DFT (PBEsol) predicts that FeTi2S4 (F-43m) (+1.5% biaxial strain in the (111) plane) has a lattice constant a of 9.924 Å, a density of 3.805 g/cm³, a mean distance to the nearest neighbour of 2.274 Å, a shortest distance from S to its first shell of neighbours of 2.197 Å, a longest distance from S to its first shell of neighbours of 2.453 Å and a strain normal to the (111) plane of -1.439 %. In the lab, unstrained FeTi2S4 (heideite, C2/m) shows a density of 3.95 g/cm³. DFT (PBEsol) gives a sheet of ordered As₂S₁.₅Te₁.₅ (-1.5% in-plane biaxial strain) a mean distance to the nearest neighbour of 2.535 Å, a height between the outermost atoms of 6.926 Å, a shortest distance from As to its first shell of neighbours of 2.344 Å and a longest distance from As to its first shell of neighbours of 3.265 Å. r2SCAN meta-GGA predicts that Ba₂AgMg₄Al₃ (P4̄m2) has a formation energy of -0.1 eV per atom. SevenNet-0 (machine-learned potential) predicts that TaCoGe₂ (P4/nmm) (using the HfCoGe₂ cell parameters) has a bulk modulus of 144 GPa. r²SCAN+rVV10 predicts that O1-NiO₂ (P3̄m1) (applied [112̄0]–[11̄00] shear of +3.38%) has an energy relative to the unstrained cell of 5.116 meV/atom and a shear stress of 5.064 GPa. HSE06 hybrid DFT predicts that Fr₂NiF₆ (Fm3̄m) has a theoretical band gap of 4.4 eV. HSE06 hybrid DFT gives FeSeO (P21/c) (at 10 GPa) a volume of 11 Å³ per atom. MACE-MPA-0+D3(BJ) (machine-learned potential) gives GaBr2I (C2/m) a shear modulus (Hill average) of 9.57 GPa, a Young's modulus (Hill average) of 24.25 GPa and a Poisson's ratio (Hill average) of 0.267. WC predicts that Ti5Pb3 (P63/mcm) has a density of states within about 0.4 eV of the Fermi level of 1.073 states/eV per atom. r²SCAN-L predicts that Pt2Al (Pnma) (+1% biaxial strain in the (100) plane) has a theoretical band gap of 0.0 eV. GFN1-xTB (tight binding) gives WSSe (P3m1) (-0.75% biaxial strain in the (0001) plane) (remark: doubtful: it relaxed to a cell whose proportions differ from the given one's by over 8%) a theoretical smallest direct gap of 1.114 eV. In experiments on WSSe (alloy, P63/mmc), the optical gap is 1.77 eV (1 layer, micro-photoluminescence peak). AM05 gives BiVCl₆ (R3̄) (remark: doubtful: it includes the strain energy of another functional's geometry) a formation energy of -1.0 eV per atom. HSE06 hybrid DFT gives Ti7Sn4 (R-3m) a theoretical band gap of 0.0 eV. HSE06+D3 gives C5H3I2N (Fmm2) a theoretical smallest direct gap of 4.530 eV. EV93 predicts that TiRhCoTl (I4̄m2) (using the TiRhCoCd cell parameters) has a magnetic moment of 0.3 μB per atom. SCAN predicts that FePt (Pm3̄m) (remark: not the ground state) has a formation energy of -0.3 eV per atom. When FePt (P4/mmm) is measured, the formation enthalpy is -46 kJ/mol (high-temperature direct synthesis calorimetry). MACE-MPA-0 (machine-learned potential) predicts that Cu₂SnSe₂Te (Imm2) (remark: without LO-TO splitting) has a highest zone-center phonon of 202 cm⁻¹. DFT (PBEsol) predicts that Co₂B (P6₃/mmc) has a formation energy of -0.1 eV per atom. rev-vdW-DF2 predicts that CaB₂F₈ (P3̄m1) ((0001) in-plane biaxial strain of -0.8%) has an energy relative to the unstrained cell of 0.297 meV/atom and a mean in-plane stress, positive in tension of -0.590 GPa. DFT (PBEsol) gives Sc₅Pt₄Li (P4/mmm) ((001) in-plane biaxial strain of -2.4%) a theoretical band gap of 0.0 eV. r²SCAN+rVV10 predicts that GeS (Amm2) has a theoretical band gap of 0.0 eV. Experiment gives GeS (orthorhombic) a band gap of 1.6 eV (indirect). r²SCAN+D3(BJ) predicts that Ag₃Cd₂AsO₆ (C2/m) has a volume of 14 Å³ per atom. RS-DDH gives Zn2CdTe3 (Cmc21) a theoretical smallest direct gap of 1.904 eV. revTPSS predicts that Pd₅Ga (Pmmn) (remark: doubtful: it includes the strain energy of another functional's geometry) has a formation energy of -0.3 eV per atom.